Simulation summary

Q: What does DFT-PBE give for monoclinic Mo1 Nb1 Si8 W2 (P2/m) (+1% biaxial strain in the (010) plane, other dimensions held)?
A: The calculated E_gap is 0.00 eV.

Q: What does vdW-DF-cx give for monoclinic Pt1 Se4 W1 (P2/m)?
A: The calculated E_gap is 0.00 eV.

Task: estimate the r2SCANh result for tetragonal Hf1 O6 Pb2 Ti1 (P4mm).
Answer: calculated E_gap 3.59 eV

Q: What does DFT-PBE give for orthorhombic Cu2 K1 Nb1 Se4 (Ama2) (-2.4% biaxial strain in the (001) plane)?
A: The calculated E_gap is 1.42 eV.

Q: What does DFT-PBEsol give for rhombohedral Li2 Nb1 O6 Ta1 (R3) (at 9 GPa)?
A: The calculated E_gap is 4.03 eV.

Q: What does PBE0@PBE give for SiO2 (C2221)?
A: The calculated E_gap is 8.30 eV.
Experimentally, SiO2 (amorphous, fused silica) has a band gap of 8.9 eV.

Task: estimate the optB86b-vdW result for HfSe2 (P21/c).
Answer: calculated E_gap 0.55 eV
Experimentally, HfSe2 (1T) has a band gap of 1.1 eV (indirect).

Task: estimate the HSE06@PBE result for Se (P3121) (+1.2% shear strain between [0001] and [11-20]).
Answer: calculated E_gap 0.97 eV
In experiments on unstrained Se (grey (trigonal), P3121), the band gap is 1.8 eV.

Task: estimate the PBE0 result for tetragonal PbTiO3 (P4mm) (+1.6% uniaxial strain along [001], other dimensions held).
Answer: calculated E_gap 3.98 eV

Task: estimate the RPBE result for trigonal N1 Nb1 Ta1 (P3m1) (-0.5% uniaxial strain along [0001]).
Answer: calculated E_gap 0.00 eV

Task: estimate the optB86b-vdW result for rhombohedral In3 O6 Sc1 (R3).
Answer: calculated E_gap 2.03 eV

Q: What does HSEsol give for tetragonal Au1 S2 Sb1 (P4mm)?
A: The calculated E_gap is 0.00 eV.

Task: estimate the DFT-HSE06 result for cubic Mn1 S1 (Fm-3m).
Answer: calculated E_gap 0.00 eV

Task: estimate the DFT-r2SCAN result for hexagonal Al1 Ti1 (P-6m2) (-1.6% biaxial strain in the (11-20) plane).
Answer: calculated E_gap 0.00 eV
In experiments on unstrained Al1 Ti1 (P4/mmm), the band gap is 0 eV (metallic, no gap).

Task: estimate the PW91 result for a sheet of Sb2 Sn1 Te4.
Answer: calculated E_gap 0.67 eV

Q: What does PBEsol+D3(BJ) give for cubic Ag1 Bi1 Cs2 F6 (Fm-3m)?
A: The calculated E_gap is 2.49 eV.

Task: estimate the DFT-PBEsol result for orthorhombic In1 Pt1 Zn1 (Imma) (+2.4% uniaxial strain along [001]).
Answer: calculated E_gap 0.00 eV

Q: What does LAK give for orthorhombic N4 Ti3 Zr1 (Cmmm) (+1.6% biaxial strain in the (001) plane)?
A: The calculated E_gap is 0.00 eV.

Q: What does DFT-PBEsol give for C15 MgZn2 (Fd-3m) (-3% biaxial strain in the (001) plane, other dimensions held)?
A: The calculated E_gap is 0.00 eV.
Measurements on unstrained MgZn2 (P63/mmc) find a band gap of 0 eV (metallic, no gap).

Task: estimate the GLLB-SC result for GaAl2N3 (P-3m1).
Answer: calculated E_gap 4.98 eV
Experiment gives GaAl2N3 (alloy, P63mc) a band gap of 4.87 eV (film, optical transmittance and reflectance).

Task: estimate the DFT-PBEsol result for hexagonal B2 La1 (P6/mmm) (+1.5% biaxial strain in the (11-20) plane).
Answer: calculated E_gap 0.00 eV

Task: estimate the r2SCAN+rVV10 result for trigonal C1 Ge1 Pb1 Se1 (P3m1).
Answer: calculated E_gap 0.00 eV

Task: estimate the MS2 result for VSnS4 (Cmmm) (at 1 GPa).
Answer: calculated E_gap 0.00 eV

Q: What does GW (G0W0 from PBE) give for trigonal Al1 In1 N2 (P3m1) (-3% uniaxial strain along [0001])?
A: The calculated E_gap is 1.65 eV.
In the lab, Al0.5In0.5N (alloy, wurtzite, P63mc) shows an optical gap of 2.56 eV (film, sputtered on sapphire, degenerate n-type 10^20-10^21 cm-3, Burstein-Moss shifted).